Computed values

| Crystal | Symmetry | Case | lab value | Functional | Result |
|---|---|---|---|---|---|
| Ru-Co-Ni compound RuCoNi | P3m1 | +3% equibiaxial strain in (0001) | - | PBE | magnetic moment per atom 0.62 μ_B/atom |
| Ti2TaMoAl12 | P4/mmm | - | - | PBE | mean density of states in a window of roughly ±0.4 eV centred on E_F 0.337 states/eV per atom |
| ordered K0.5Li0.5Ta0.5Nb0.5O3 | R3 | - | - | mBJ | average electron effective mass 1.76 m0 |
| cobalt copper carbide (CoCuC2) | Amm2 | - | - | PBEsol | mean density of states in a window of roughly ±0.2 eV centred on E_F 0.710 states/eV per atom; ⟨v_F⟩ 2.410 10⁵ m/s; largest single-site spin moment (m_max) 0.000 μ_B |
| ilmenite-type ZnSnO3 | - | - | optical gap 3.7 eV (at an unstated temperature, by optical absorption) | LDA | calculated E_gap 1.32 eV |
| SbB5N6 | Amm2 | - | - | GFN1-xTB (tight binding) | mean density of states in a window of roughly ±0.4 eV centred on E_F 0.289 states/eV per atom |
| Na2LaNdO4 | I-4m2 | +3% uniaxial strain along [110], other dimensions held | - | PBEsol | ⟨d_NN⟩ 2.397 Å; d_min(O–first shell) 2.352 Å; distance from oxygen to the furthest atom in its first coordination sphere 2.432 Å |
| ordered Ga0.5Al0.5P | P-4m2 | - | - | PBE+D4 | cell volume per atom 20.2 A^3/atom |
| NbTi3Si2Ge2 | Pm | (001) in-plane biaxial strain of +3%, no out-of-plane cell relaxation | - | PBE | ⟨d_NN⟩ 2.636 Å; d_min(Ge–first shell) 2.680 Å; distance from germanium to the furthest atom in its first coordination sphere 3.046 Å |
| delafossite InCuO2 | R-3m | under 1.5 GPa | - | HSE06 | calculated direct band gap 2.668 eV |
| ordered In0.125Ga0.75Al0.125N | Cm | -3% axial strain in the [100] direction | - | GFN1-xTB (tight binding) | energy relative to the unstrained structure 5.627 meV/atom; applied uniaxial stress (σ > 0 for tension) -4.460 GPa |
| lead cadmium selenide (PbCd4Se5) | I4/mmm | under 3 GPa | - | optB88-vdW | cell volume per atom 23.9 A^3/atom |
| copper indium aluminum oxide (CuIn2Al3O8) | Cm | +1.6% equibiaxial strain in (001) | - | PBE | distance from indium to the furthest atom in its first coordination sphere 2.322 Å; ε_⊥ (normal to the (001) plane) -1.672 % |
| Cu3Sc2AlO6 | C2/m | on the lattice of Cu3In2AlO6 | - | LDA | calculated direct band gap 2.091 eV |
| BaHg2Si2Se7 | Pc | +3% equibiaxial strain in (001) | - | PBEsol | energy relative to the unstrained structure 4.083 meV/atom; average in-plane normal stress (+ tensile, − compressive) 0.790 GPa |
| ordered Ta0.4Nb0.6P | P-6m2 | - | - | PBEsol | ΔE_f -1.07 eV/atom |